We ran PBE on AlGa4InN6 (P3m1, no. 156) and found that its calculated smallest direct gap is 0.783 eV.

When Lu2YF9 (P-3m1, no. 164) is calculated with PBEsol (remark: without LO-TO splitting), the top optical phonon is 579 cm-1.

We ran PET-OMat-S (machine-learned potential) on CaFCl (P4/nmm, no. 129) (cell parameters taken from SrFCl) and found that its lowest optical phonon at the zone centre (negative if imaginary) is 27.75 cm⁻¹.

We ran PBEsol on RuPdPt2Ge4 (Pm) (on the lattice of RuPdNi2Ge4) and found that its density of states within about 0.2 eV of the Fermi level is 0.340 states/eV per atom.

We ran r2SCAN on TiZrSi2 (Pmc21, no. 26) and found that its density of states within about 0.4 eV of the Fermi level is 0.355 states/eV per atom.

We ran GW (G₀W₀@PBEsol) on GaIn3Se4 (P3m1, no. 156) and found that its calculated band gap is 0.87 eV.

When Al2NAs (P-4m2, no. 115) is calculated with PBE, the density is 3.717 g/cm³, the mean distance to the nearest neighbour is 2.099 Å, the lattice constant a is 3.537 Å, the lattice constant c is 5.102 Å and the mean distance from the Al site to its 2 nearest neighbours is 1.999 Å.

We ran PET-OMat-S (machine-learned potential) on Zn5S2Se2Te (R3m) (+0.8% biaxial strain in the (0001) plane) and found that its energy relative to the unstrained cell is 1.075 meV/atom and its mean in-plane stress, positive in tension is 0.895 GPa.

We ran PBE on Ba2HfPbO6 (P4/mmm) (+2% biaxial strain in the (001) plane) and found that its lowest optical phonon at the zone centre (negative if imaginary) is 29.36 cm⁻¹.

When Au6Cs4S5 (P31m, no. 157) is calculated with PBEsol, the volume is 32.2 Å³/atom. In the lab, it shows a volume of 32.04 Å³/atom (diffraction).

When Ba2BiTaO6 (Fm-3m) is calculated with r2SCAN, the hole mass (harmonic mean over directions) is 0.355 m_e.

We ran PBEsol on CuPt-ordered InGaSb2 (R3m) (+1% biaxial strain in the (0001) plane) and found that its lowest optical phonon at the zone centre (negative if imaginary) is 34.35 cm⁻¹.

We ran HSE06@PBE on Ga5Y2BN8 (P3m1, no. 156) (under an applied pressure of 9 GPa) and found that its calculated smallest direct gap is 2.776 eV.

We ran PBEsol on Zn2Cd3MgTe6 (P3m1, no. 156) ((0001) in-plane biaxial strain of +2%) and found that its calculated smallest direct gap is 0.831 eV.

When SnGe3 (Cm) (+1.5% shear strain between [001] and [100]) is calculated with PBE+SOC, the density of states within about 0.4 eV of the Fermi level is 0.100 states/eV per atom.

When corderoite (Hg3S2Cl2) (I213) (at 4 GPa) is calculated with PET-OMAD-S (machine-learned potential), the lowest optical phonon at the zone centre (negative if imaginary) is 27.83 cm⁻¹.